Simulation summary

Tl3Ga3SeS2Te3 [P1] was studied in rVV10 (remark: without LO-TO splitting), where its highest optical phonon frequency at Γ equals 319 cm-1.
Within r2SCAN, BaMg3La2 [No. 123] is found to have a minimum optical phonon frequency ω_min at the Γ point (imaginary modes negative) of 57.67 cm-1.
Within PET-OMat-S (machine-learned potential), Sr2Zn2In2GaSn3 [No. 5] (remark: without LO-TO splitting) is found to have a highest optical phonon frequency at Γ of 186 cm-1.
ordered Mg0.5Zn0.5SiO3 [No. 23] was studied in optB86b-vdW+U (remark: doubtful), where its reciprocal of the direction-averaged inverse hole effective mass equals 2.753 m0.
TiNb2Ru3 [No. 123] was studied in WC, where its DOS within ~0.2 eV of EF equals 0.983 states/eV per atom.
Within HISS, BaMgO2 [P3121] is found to have a theoretical lowest direct bandgap of 5.569 eV.
YRh2Sn [I4/mmm] was studied in HSE06, where its mean atomic volume equals 17.8 A^3/atom.
Within PBEsol, MgYPdGa [F-43m] is found to have a formation enthalpy of -0.64 eV/atom.
CoNi3Si8 [Pm-3m] was studied in LDA, where its DOS within ~0.4 eV of EF equals 0.170 states/eV per atom.
ordered Mn2RuAl1.5Ga1.5 [No. 139] was studied in HSE06 (remark: doubtful: it relaxed to a cell whose proportions differ from the given one's by over 8%), where its theoretical energy band gap equals 0.00 eV.
1T-platinum disulfide (at p = 3 GPa) was studied in PET-OMat-S+D3(BJ) (machine-learned potential), where its mean atomic volume equals 16.5 A^3/atom. When PtS2 (P-3m1) at ambient pressure is measured, the volume is 18.26 Å³/atom (diffraction).
TaRuNiCu [No. 47] (at the lattice parameters of TaRuPtCu) was studied in AM05, where its net magnetic moment μ equals 0.00 μB per atom.
MgGa2GeO6 [No. 146] was studied in PBEsol (remark: without LO-TO splitting), where its highest optical phonon frequency at Γ equals 674 cm-1.
Ti2HfC [No. 194] was studied in PBEsol, where its B0 equals 139 GPa.
manganese metasilicate (MnSiO3) [No. 148] (+1.6% (0001) biaxial strain) was studied in PBEsol, where its net magnetic moment μ equals 0.00 μB per atom.
Within PBEsol, cesium hexachloroniobate(V) (CsNbCl6) [No. 148] (at p = 2 GPa) is found to have a theoretical lowest direct bandgap of 2.240 eV.